[DFT-PBEsol] Sn2Zr2SSe7 (P3m1) (remark: doubtful: it includes the strain energy of another functional's geometry): formation energy per atom = -0.83 eV atom⁻¹
[HSE03] CsLiCoF4 (P4/mmm), at 4.5 GPa: calculated band-gap energy = 0.00 eV
[PBE+D3(BJ)] SnCuO2 (P4mm): density = 5.811 g/cc, mean nearest-neighbor separation = 2.031 angstrom, length of lattice vector a = 3.846 angstrom, c-axis length = 4.138 angstrom, ⟨d⟩ from the Cu site to its 4 NNs = 1.954 angstrom
[DFT-PBEsol] InAlPSb (P-4m2), -2% uniaxial strain along [100]: lowest q = 0 optical phonon frequency ν_opt (minus sign if imaginary) = 41.17 1/cm
[DFT-PBE] PdCrO2 (C2/m), +1.5% biaxial strain in the (001) plane: length of lattice vector a = 5.076 angstrom, b-axis lattice constant = 3.021 angstrom, c-axis length = 6.278 angstrom, density = 6.804 g/cc, mean nearest-neighbor separation = 1.998 angstrom, minimum first-shell distance around Pd = 2.025 angstrom
[GW (G0W0 from PBE)] ordered Hf0.5Zr0.5O2 (P-4m2), +3.6% uniaxial strain along [001]: calculated smallest valence-to-conduction band gap at the same k-point = 6.089 eV
[DFT (LDA)] NiO (R-3m), +3% uniaxial strain along [11-20]: max. atomic spin moment m_s = 1.184 μ_B [experiment: unstrained NiO (NaCl type, rhombohedrally distorted, R-3m): ordered moment 1.8 μB (for Ni)]
[PW91] Mo4FeCoB4 (P4/m): density of states within about 0.2 eV of the Fermi energy = 0.554 states/eV per atom, degree of spin polarisation around E_F = -20.00 %, max. atomic spin moment m_s = 1.827 μ_B
[r²SCAN+D3(BJ)] calomel (HgCl): atomic volume = 27.2 Å^3/atom [experiment: volume 27.35 Å³/atom (diffraction)]
[DFT-PBE] CuO (P63mc): density of states within about 0.2 eV of the Fermi energy = 1.122 states/eV per atom
[DFT (r2SCAN)] TaVO5 (I4mm), at 4 GPa: length of lattice vector a = 5.083 angstrom, c-axis length = 8.970 angstrom, density = 4.469 g/cc, mean nearest-neighbor separation = 1.784 angstrom
[DFT (r2SCAN)] Pb2TaSnO6 (P4/mmm): density of states within about 0.2 eV of the Fermi energy = 0.363 states/eV per atom
[DFT-PBE] Fe4Ni (C2/m): minimum first-shell distance around Fe = 2.463 angstrom, distance from iron to the furthest atom in its first coordination sphere = 2.652 angstrom
[SevenNet-l3i5 (machine-learned potential)] ordered Ge0.5Sn0.5O2 (Cmmm), +3% uniaxial strain along [010]: atomic volume = 11.4 Å^3/atom
[DFT (LDA)] hexagonal diamond Si (P63/mmc): atomic volume = 19.6 Å^3/atom [experiment: Si (Fd-3m): volume 20.02 Å³/atom (diffraction)]
[MACE-MPA-0 (machine-learned potential)] BaSrPtO4 (I4mm) (remark: without LO-TO splitting): highest Γ-point phonon frequency = 538 1/cm